Simulation summary

In the lab, AlAs (F-43m) shows an electron affinity of 3.56 eV. GGA-PBE predicts that the (110) surface of zinc-blende AlAs in F-43m (10.1 Å film) has an EA of 4.51 eV.
GGA-PBE gives bismuth at the hafnium position (Bi(Hf)) in monoclinic hafnium dioxide in No. 14 (1 in 8) (remark: doubtful) a substitution energy of 8.31 eV.
r2SCAN+D4 predicts that a freestanding sheet of AlCl3 (aluminum trichloride) in No. 12 (1 layer) has a formation enthalpy of -1.80 eV atom⁻¹.
When TaS2 (P63/mmc) is measured, the work function is 5.6 eV. SCAN gives a sheet of 2H-TaS2 in P63/mmc (4 layers) an E_vac − EF of 6.14 eV.
GGA-PBE predicts that a neutral missing silicon atom (V(Si)) in GeSiO4 in No. 20 (24-atom cell) has a calculated largest gap near EF of 2.129 eV and a calculated gap between the highest occupied and lowest unoccupied levels of 1.184 eV.
GGA-PBEsol gives the (010) surface of Zr2GaBi in Amm2 (5.9 Å film) an electronic DOS in a window of about ±0.2 eV centered on the Fermi energy of 1.103 states/eV per atom.
GGA-PBEsol predicts that zinc at the gallium position (Zn(Ga)) in MnGa4 in No. 166 (1 in 24) has a substitution energy of 0.14 eV.
DFT-LDA gives the CsCl-type AuMg (1 1 0) surface (18.4 Å film) (remark: doubtful: it includes the strain energy of another functional's geometry) a surface energy of 1.06 J/m².
PET-OMat-S (machine-learned potential) predicts that a neutral missing tungsten atom (V(W)) in WMoN2 in No. 156 (36-atom cell, from the pure elements) has a formation energy E_f of 2.05 eV.
GGA-PBEsol gives Mg2HfSiO6 in No. 146 a lattice parameter along the a axis of 5.050 Å and a length of lattice vector c of 13.49 Å.
r2SCAN+SOC gives neutral carbon at an interstitial site (C(i)) in TaNbS4 in No. 187 (24-atom cell, from the pure elements) (remark: doubtful: it includes the strain energy of another functional's geometry) a formation energy E_f of 3.24 eV.
PBE+D3(BJ) predicts that a freestanding sheet of BiSbTe3 in No. 12 (2 layers) has a cleavage energy Ecl of 0.46 J/m².
PET-MAD-S 1.6 (machine-learned potential) predicts that Mg4Ag3Au in Im-3m has a V/N of 17.7 Å3/atom.
GGA-PBEsol predicts that Y3Sb2P in No. 71 has an average distance from P to its 6 nearest neighbors of 2.881 Å.
DFT-LDA gives Bi substituting for Se in WMoSe2Te2 in P-6m2 (1 in 8) a calculated largest gap near EF of 0.435 eV and a calculated gap between the highest occupied and lowest unoccupied levels of 0.000 eV.
GGA-PBE predicts that the (11-20) surface of RbTlSnF6 in P3m1 (12.4 Å film) has an ionization energy of 7.81 eV.
GGA-PBEsol gives a freestanding sheet of HfSnMoS6 an ionization energy of 5.77 eV.
GGA-PBE predicts that ZrWN2O2 in Pc has a bulk modulus B0 of 169 GPa.
GGA-PBEsol predicts that the (11-20) surface of Ga3AsSb2 in P3m1 (8.5 Å film) has a mean nearest-neighbor separation of 2.540 Å, a slab thickness between the outermost nuclei of 7.158 Å and a separation of the closest pair of atoms of 2.428 Å.
vdW-DF-cx gives the ScAl5N6 (0 1 0) surface in No. 12 (4.4 Å film) an E_vac − EF of 4.35 eV.
GGA-PBEsol predicts that PbSi3GeC5 in No. 160 has a density of 5.851 g cm⁻³, a mean nearest-neighbor separation of 1.920 Å, a lattice parameter along the a axis of 3.228 Å, a length of lattice vector c of 40.01 Å, an average distance from Si to its 4 nearest neighbors of 1.931 Å and an average distance from Ge to its 4 nearest neighbors of 1.984 Å.
GGA-PBEsol gives the monoclinic indium digermanate (1 1 0) surface (16.0 Å film) (remark: doubtful: it includes the strain energy of another functional's geometry) a surface energy of 0.97 J/m².
MACE-MPA-0 (machine-learned potential) gives GaAlAsSb in No. 156 a formation enthalpy of -0.28 eV atom⁻¹.
r²SCAN predicts that the (001) surface of Hf3Co2Ge3 in Cmcm (19.7 Å film) has an electronic DOS in a window of about ±0.2 eV centered on the Fermi energy of 0.626 states/eV per atom.
MACE-MPA-0 (machine-learned potential) gives LaYH6O6 in P-6 a G_Hill of 10.90 GPa, a VRH-averaged elastic modulus E of 31.03 GPa, a maximum zone-centre vibrational frequency of the computational cell of 3689 cm⁻¹ and a formation energy referenced to the P63/m phases of LaH3O3 and YH3O3 of 8.795 meV/atom.
GGA-PBEsol predicts that ruthenium at the platinum position (Ru(Pt)) (next to 5 Al, 3 Cu and 3 Pt) in Pt2CuAl2 in No. 156 (1 in 12) has a lattice parameter along the a axis of 4.167 Å, a length of lattice vector c of 5.141 Å, an average of the 11 shortest interatomic distances from the doping site of 2.614 Å and a ΔV/V (per-atom volumes) of -0.299 %.
GGA-PBEsol predicts that neutral oxygen at an interstitial site (O(i)) in Ta2NbN3 in No. 190 (36-atom cell, from the pure elements) has a formation energy E_f of -2.09 eV.
As measured, SnS2 (P-3m1) has an ionisation energy of 6.54 eV. r2SCAN+D3(BJ) gives a sheet of 2H-SnS2 in P-3m1 (1 layer) an ionization energy of 7.10 eV.
GGA-PBEsol gives W6Mo in No. 12 a bulk modulus B0 of 317 GPa.
GGA-PBEsol gives molybdenum at the niobium position (Mo(Nb)) in NbAs (niobium monoarsenide) in No. 109 (10% Mo) a lattice parameter along the a axis of 3.433 Å, a length of lattice vector c of 11.53 Å, an average of the 6 shortest interatomic distances from the doping site of 2.579 Å and a ΔV/V (per-atom volumes) of -0.886 %.
SevenNet-0+D3(BJ) (machine-learned potential) gives the cubic potassium bromoplatinate (1 1 1) surface in No. 225 (12.2 Å film) a surface energy of 0.18 J/m².
When KCaCO3F (P-6m2) is measured, the volume is 14.32 Å³/atom (293 K, diffraction). GGA-PBE gives KCaCO3F in P-6m2 a V/N of 14.8 Å3/atom.